Calculated properties

[DFT-HSE06] AlB2N3 (space group P-4m2, #115), at 4.5 GPa: average volume per atom = 7.1 Å³ per atom
[AM05] Ti3Ru2Ga (space group P4/mmm, #123), on the lattice of Ti3Fe2Ga: mean density of states in a window of roughly ±0.2 eV centred on E_F = 0.436 states/eV per atom
[PET-OMat-S (machine-learned potential)] CdZnTe2 (space group Pmc21): average volume per atom = 32.8 Å³ per atom
[DFT-PBEsol] NaAuZn2Sn (space group I4mm, #107), on the lattice of SrAuZn2Sn: mean density of states in a window of roughly ±0.2 eV centred on E_F = 0.393 states/eV per atom
[rSCAN] Cd2SPo (space group I-42d, #122): average volume per atom = 31.3 Å³ per atom
[DFT-PBEsol] BaMgZrSe4 (space group P4/nbm, #125): static relative permittivity = 8.5
[r²SCAN+rVV10] YCd2AsO6 (space group R3, #146): m_h* (harmonic average over directions) = 2.793 mₑ
[PET-MAD-S 1.6+D3(BJ) (machine-learned potential)] NO2 (space group Im-3, #204), at 3 GPa (remark: without LO-TO splitting): highest optical phonon frequency at Γ = 1801 1/cm [measured: NO2 (Im-3) at ambient pressure: highest zone-centre phonon = 1724 cm⁻¹ (Raman)]
[GW (G0W0@HSE06)] NaTlZnS2 (space group C2/m, #12): calculated bandgap energy = 2.45 eV
[r²SCAN+D3(BJ)-ATM] Ba2CdB2O6 (space group C2/m, #12): static relative permittivity = 11.6
[DFT (LDA)] BeZnPbSiAs4 (space group I-4, #82): calculated bandgap energy = 0.00 eV
[DFT-r2SCAN] LaRu2GeAs (space group I4mm): volumetric mass density = 8.664 g cm⁻³, mean NN distance = 2.609 Å, cell length a = 4.260 Å, c lattice constant = 10.32 Å, average distance from the La site to its 22 nearest neighbors = 3.541 Å